Calculated properties

Experiment gives CaF2 (Fm-3m) a volume of 13.59 Å³/atom (298 K, diffraction). Within PBE, CaF2 [P42/mnm] is found to have a volume of 16.4 Å^3/atom.
Within r2SCAN, Sr2AlTaO6 (strontium aluminum tantalate) [No. 123] (+1.5% (001) biaxial strain) is found to have a volume of 12.3 Å^3/atom.
InAl2P3 [No. 156] (-3.6% (0001) biaxial strain) was studied in r2SCAN, where its volume equals 21.0 Å^3/atom.
Sn2GeSi7 [Cm] (+2% biaxial strain in the (010) plane) was studied in PBE, where its volume equals 24.1 Å^3/atom.
Measurements on K4PbO4 (P-1) at ambient pressure find a volume of 20.79 Å³/atom (diffraction). Within PET-OMAD-S (machine-learned potential), K4PbO4 [No. 2] (at 1.5 GPa) is found to have a volume of 19.8 Å^3/atom.
V2CO [No. 166] was studied in PBEsol, where its volume equals 9.1 Å^3/atom.
Within PBEsol, In2AlN3 [P3m1] is found to have a volume of 13.8 Å^3/atom.
Cd3ZnSe2Te2 [No. 8] (under uniaxial strain of -1% in the [001] direction) was studied in r2SCAN, where its volume equals 30.1 Å^3/atom.
CuAu-ordered Ga2SbAs [P-4m2] (+2.25% biaxial strain in the (100) plane) was studied in revTPSS, where its volume equals 26.6 Å^3/atom.
Experimentally, unstrained Li2GeO3 (Cmc21) has a volume of 10.66 Å³/atom (diffraction). Li2GeO3 [Cmc21] (-2.4% biaxial strain in the (001) plane) was studied in PET-MAD-S 1.6 (machine-learned potential), where its volume equals 10.2 Å^3/atom.
Experimentally, unstrained SbI3 (R-3) has a volume of 42.20 Å³/atom (diffraction). Within PBE+D3, trigonal antimony triiodide (+3% (0001) biaxial strain) is found to have a volume of 41.5 Å^3/atom.
RbV3O6F [No. 148] was studied in PBE+U, where its volume equals 12.1 Å^3/atom.
Within PBE, W2Co2CS [No. 31] is found to have a volume of 11.6 Å^3/atom.
NbWMo2S8 [No. 25] (under uniaxial strain of -1% in the [100] direction) was studied in GFN1-xTB (tight binding), where its volume equals 17.0 Å^3/atom.
ZnB2I8 [No. 164] was studied in PBE+D3(BJ), where its volume equals 38.2 Å^3/atom.
Zr2Al [No. 140] was studied in PBE, where its volume equals 21.0 Å^3/atom.
Within r2SCAN, Ag2CuIn3Sn2 [No. 6] is found to have a volume of 22.3 Å^3/atom.
Within MACE-MPA-0 (machine-learned potential), Ta3Nb3C2P4 [No. 164] is found to have a volume of 14.2 Å^3/atom.
Within PET-MAD-S 1.6 (machine-learned potential), InSc4N5 [I4/m] is found to have a volume of 11.6 Å^3/atom.
Si3CGe2 [No. 44] was studied in PBEsol, where its volume equals 16.9 Å^3/atom.
Measurements on NiZn (P4/mmm) find a volume of 12.19 Å³/atom (diffraction). L10 NiZn [P4/mmm] was studied in PBE, where its volume equals 12.1 Å^3/atom.
Within LDA, PdNi3Ge4 [No. 6] (-0.8% (010) biaxial strain) is found to have a volume of 13.5 Å^3/atom.
Experiment gives ZnSe (P63mc) a volume of 22.39 Å³/atom (diffraction). hexagonal zinc selenide was studied in PET-MAD-S 1.6 (machine-learned potential), where its volume equals 22.8 Å^3/atom.
Within LAK, AlSc2N3 [No. 164] is found to have a volume of 10.6 Å^3/atom.